| formula | symmetry | system | method | remark | result | measured |
|---|---|---|---|---|---|---|
| C1 Ge1 Pb1 Te1 | R3m | - | revTPSS | doubtful: it includes the strain energy of another functional's geometry | formation energy 0.71 eV/atom | - |
| Na2 Nb1 O6 Ta1 | R-3 | - | MACE-MPA-0 (machine-learned potential) | - | elastic constant C44 24.09 GPa; Poisson's ratio (Hill average) 0.327; longitudinal speed of sound in a polycrystal 6.020 km/s; transverse speed of sound in a polycrystal 3.052 km/s; elastic Debye temperature 441.1 K | - |
| CoNi4Cu5 | P-6m2 | - | PET-MAD-S 1.6 (machine-learned potential) | - | volume 10.8 Å³/atom | - |
| O6 Sn1 Sr2 Ti1 | P4/mmm | - | PW91 | - | computed band gap 2.02 eV | - |
| Al2 Ga1 In1 O6 | R3 | - | MACE-MPA-0+D3(BJ) (machine-learned potential) | - | shear modulus (Hill average) 100.9 GPa; Young's modulus (Hill average) 260.3 GPa; elastic constant C11 373.6 GPa; elastic constant C12 163.7 GPa; elastic constant C13 118.4 GPa; elastic constant C33 325.1 GPa | - |
| Ti | Fm-3m | - | PET-OMat-S (machine-learned potential) | - | shear modulus (Hill average) 33.81 GPa; Young's modulus (Hill average) 89.53 GPa; elastic constant C11 115.5 GPa; elastic constant C12 69.53 GPa; elastic constant C44 43.81 GPa; Poisson's ratio (Hill average) 0.324 | Ti (P63/mmc): Young's modulus 120 GPa (typical value), Poisson's ratio 0.34 (>99% pure); Ti (α, P63/mmc): shear modulus 45.6 GPa |
| MgO2 | Pa-3 | - | GGA-PBE | - | lattice constant a 4.900 Å; density 3.180 g/cm³; mean distance to the nearest neighbour 1.708 Å; shortest distance from Mg to another atom 2.106 Å | density 3.3 g/cm³; MgO2 (Pa-3): a = 4.839 Å (nanostructure, powder XRD matched to a JCPDF card) |
| C5 Mo1 Ti4 | R-3m | - | PET-MAD-S 1.6 (machine-learned potential) | - | volume 10.2 Å³/atom | - |
| Sb2 Se2 Te1 | R3m | -1% biaxial strain in the (0001) plane | PBE+D3(BJ) | - | volume 27.6 Å³/atom | unstrained Sb2 Se2 Te1 (R3m): volume 28.79 Å³/atom (diffraction) |
| Hf1 O8 Ti1 Zr2 | C222 | +2.4% biaxial strain in the (001) plane | GGA-PBEsol | - | computed smallest direct gap 3.043 eV | - |
| N4 Ti1 V2 W1 | Pmm2 | -0.8% biaxial strain in the (001) plane | WC | - | computed band gap 0.00 eV | - |
| Co2 Ge2 Pd1 Ru1 | P-6m2 | - | BLYP | - | net magnetic moment 0.32 μB/atom | - |
| Mo1 S8 W2 Zr1 | P-6m2 | - | PBE+D3(BJ) | doubtful | density of states within about 0.4 eV of the Fermi level 0.126 states/eV per atom | - |
| Cr1 N3 Nb2 | P-6m2 | - | rSCAN | - | density of states within about 0.4 eV of the Fermi level 0.372 states/eV per atom; spin polarisation near the Fermi level 51.76 %; largest spin moment on one atom 2.615 μB | - |
| C1b MnPtSb | - | - | GGA-PBE | - | lowest optical phonon at the zone centre (negative if imaginary) 161.0 cm⁻¹ | - |
| Hf1 Nb1 O8 Zr2 | Pmm2 | - | r²SCAN | - | density of states within about 0.4 eV of the Fermi level 0.255 states/eV per atom | - |
| Mg2LiGe | F-43m | - | GGA-PBEsol | doubtful | density of states within about 0.2 eV of the Fermi level 0.394 states/eV per atom; mean Fermi velocity 7.763 10⁵ m/s | - |
| Mg5 Pb1 S3 Se3 | Cm | at 2 GPa | r²SCAN | - | computed smallest direct gap 2.783 eV | - |
| C1 Hf1 N2 Ti2 | Imm2 | -0.5% uniaxial strain along [100] | GGA-PBE | - | computed band gap 0.00 eV | - |
| Ge2 O7 Y2 | C2/m | - | GGA-PBEsol | - | density 4.689 g/cm³; mean distance to the nearest neighbour 1.842 Å; lattice constant a 6.968 Å; lattice constant b 9.121 Å; lattice constant c 4.959 Å; β of the conventional cell 102.1 ° | - |
| Al3 As1 P2 | P3m1 | -1% uniaxial strain along [0001] | GW (G0W0 from PBE) | - | computed smallest direct gap 3.101 eV | - |
| Fe4AsP | P4mm | -2.4% biaxial strain in the (001) plane | revPBE | - | net magnetic moment 0.00 μB/atom | - |
| Rh | Fm-3m | - | GGA-PBE | - | bulk modulus 258 GPa | bulk modulus 264 GPa (fcc, ultrasound) |
| Au1 In1 O1 | Cmme | - | GGA-PBEsol | - | density of states within about 0.2 eV of the Fermi level 0.094 states/eV per atom | - |
| Al2 As1 P1 | R-3m | +2% biaxial strain in the (0001) plane | revPBE | - | volume 18.1 Å³/atom | - |
| B2 AuZn | Pm-3m | - | LDA | - | bulk modulus 158 GPa | bulk modulus 138.4 GPa (single crystal, from measured elastic constants) |
| Cd2 F6 Hg1 | P-3m1 | +3% biaxial strain in the (0001) plane, other dimensions held | GGA-PBEsol | - | mean electron effective mass 0.37 m_e | - |
| As1 In2 Sb1 | P-4m2 | - | GGA-PBE | - | mean distance to the nearest neighbour 2.749 Å; lattice constant a 4.537 Å; lattice constant c 6.413 Å; mean distance from the In site to its 4 nearest neighbours 2.779 Å | - |
| rutile SnO2 | P42/mnm | - | r²SCAN | doubtful: it includes the strain energy of another functional's geometry | energy relative to the C2/c structure -332.3 meV/atom | - |
| K4 S4 Sn1 | P-43m | -1.5% biaxial strain in the (001) plane | GGA-PBE | doubtful | hole mass (harmonic mean over directions) 6.088 m_e | - |
| FeSi-type RuSi | P213 | - | vdW-DF-C09 | - | computed smallest direct gap 0.321 eV | band gap 0.26 eV (electrical transport) |
| α-Eu2GeS4 | - | - | PBE+U | - | largest spin moment on one atom 6.740 μB | - |